First-principles data

Q: What does HSEsol give for barium yttrium oxide (BaY2O4) [#63]?
A: The atomic volume is 15.3 A^3/atom.

Q: What does r2SCAN+D3(BJ) give for the cesium palladium platinum selenide Cs2Pd2PtSe4 [#69] (+1.5% (010) biaxial strain)?
A: The atomic volume is 28.9 A^3/atom.

Task: estimate the MACE-MPA-0 (machine-learned potential) result for the strontium lanthanum oxide Sr3La4O9 [#155].
Answer: atomic volume 18.9 A^3/atom

Task: estimate the PET-OMAD-S (machine-learned potential) result for TiAuGa [F-43m].
Answer: atomic volume 18.2 A^3/atom

Task: estimate the r²SCAN result for SnZn4Te5 [Imm2].
Answer: atomic volume 31.3 A^3/atom

Experimentally, unstrained TiS2 (P-3m1) has a volume of 19.14 Å³/atom (diffraction).
Task: estimate the vdW-DF3-opt1 result for 1T-TiS2 [P-3m1] (+1% uniaxial strain along [11-20]).
Answer: atomic volume 18.5 A^3/atom

Q: What does r²SCAN give for the magnesium zinc cadmium telluride MgZnCd2Te4 [#8]?
A: The atomic volume is 33.1 A^3/atom.

Task: estimate the LDA result for intermetallic Ni5Al3 [#65] (+1% (100) biaxial strain).
Answer: atomic volume 11.1 A^3/atom

Task: estimate the PET-OMAD-S (machine-learned potential) result for Ba4MgSe5 [R-3m].
Answer: atomic volume 31.9 A^3/atom

Q: What does LDA give for MnC2N2SeS [#8] (remark: not the ground state)?
A: The atomic volume is 17.2 A^3/atom.

Q: What does HSE03 give for ZnSnSSe [#166]?
A: The atomic volume is 21.7 A^3/atom.

Task: estimate the PET-OMat-S (machine-learned potential) result for the scandium cobalt iridium boride ScCoIr2B2 [#66] (+1% (010) biaxial strain).
Answer: atomic volume 12.4 A^3/atom

When LaNbO4 (C2/c) is measured, the volume is 13.85 Å³/atom (diffraction).
Q: What does PBEsol give for LaNbO4 [P4/nbm]?
A: The atomic volume is 13.6 A^3/atom.

Task: estimate the r²SCAN result for CrPt2 [Immm] (remark: not the ground state; doubtful).
Answer: atomic volume 13.9 A^3/atom

Task: estimate the vdW-DF2 result for indium antimonate (InSbO4) [#216].
Answer: atomic volume 32.4 A^3/atom

Task: estimate the MS0 result for WNb3C3 [R3m].
Answer: atomic volume 12.0 A^3/atom

Task: estimate the PBEsol result for ZrZn2Ga [Fm-3m].
Answer: atomic volume 16.3 A^3/atom

Q: What does HSE12s give for SrZn2SiAs [#107]?
A: The atomic volume is 20.6 A^3/atom.

Task: estimate the r²SCAN result for intermetallic MoAl2Cu [#123].
Answer: atomic volume 14.1 A^3/atom

Task: estimate the PBEsol result for Li2YBiTe4 [P2/m].
Answer: atomic volume 28.1 A^3/atom

Task: estimate the r²SCAN result for the hafnium zirconium nitride HfZrN [#156].
Answer: atomic volume 16.0 A^3/atom

Task: estimate the rVV10 result for HfSnSe2Te2 [#164] (-3.6% strain applied along the [0001] axis).
Answer: atomic volume 28.5 A^3/atom

Q: What does PET-OMat-S (machine-learned potential) give for intermetallic RhPt [#141]?
A: The atomic volume is 14.8 A^3/atom.

Q: What does HSE06 give for Sc6SbAs2Se3 [C2/m]?
A: The atomic volume is 21.0 A^3/atom.

Q: What does PBEsol give for NbGe2 [P6222]?
A: The atomic volume is 15.9 A^3/atom.

Task: estimate the HSE06 result for PbSn4SeTe4 [#107].
Answer: atomic volume 32.1 A^3/atom

In the lab, unstrained Ca2SnO4 (Pbam) shows a volume of 13.02 Å³/atom (diffraction).
Task: estimate the HSE06 result for calcium orthostannate (Ca2SnO4) [#55] (-1.5% (001) biaxial strain).
Answer: atomic volume 12.7 A^3/atom

Experimentally, BaZnGe (P63/mmc) has a volume of 27.68 Å³/atom (diffraction).
Q: What does HSE06 give for BaZnGe [Cmcm]?
A: The atomic volume is 28.0 A^3/atom.

In experiments on B (R-3m) at ambient pressure, the volume is 7.32 Å³/atom (diffraction).
Q: What does LDA give for α-B [R-3m] (at 10 GPa)?
A: The atomic volume is 6.7 A^3/atom.

Q: What does LDA give for Mg3Ge2CN6 [#12]?
A: The atomic volume is 11.7 A^3/atom.

Task: estimate the GFN1-xTB (tight binding) result for the indium gallium aluminum phosphide InGa2AlP4 [#115] (+1% (001) biaxial strain).
Answer: atomic volume 23.1 A^3/atom

Task: estimate the r²SCAN result for intermetallic Hf3Ti5In2 [#5].
Answer: atomic volume 19.6 A^3/atom